DFT results

tetragonal Ni6SiTi (#123) by hybrid DFT (HSE06) → average volume per atom 10.8 Å^3/atom
tetragonal C2In4SSe (#82) by MS2 → average volume per atom 21.2 Å^3/atom
trigonal NbSe3Te3Ti2 (#156) by r2SCAN+rVV10 → average volume per atom 24.6 Å^3/atom
rhombohedral GeI3 (#148), at a pressure of 4 GPa by MACE-MPA-0+D3(BJ) (machine-learned potential) → average volume per atom 32.7 Å^3/atom
triclinic C16H8F6O6S2 (#2), at a pressure of 3 GPa by HSE06+D3 → average volume per atom 9.8 Å^3/atom; vs experimental value: C16H8F6O6S2 (P-1) at ambient pressure: volume 11.34 Å³/atom (100 K, diffraction)
MoCu2B4 (Immm), +1.5% uniaxial strain along [010] by DFT (PBEsol) → average volume per atom 8.8 Å^3/atom
rhombohedral C6Ge3Si (#160) by rev-vdW-DF2 → average volume per atom 10.9 Å^3/atom
orthorhombic HgPb3Se2Te2 (#65), biaxially strained by -2.4% in the (010) plane by SevenNet-l3i5 (machine-learned potential) → average volume per atom 30.2 Å^3/atom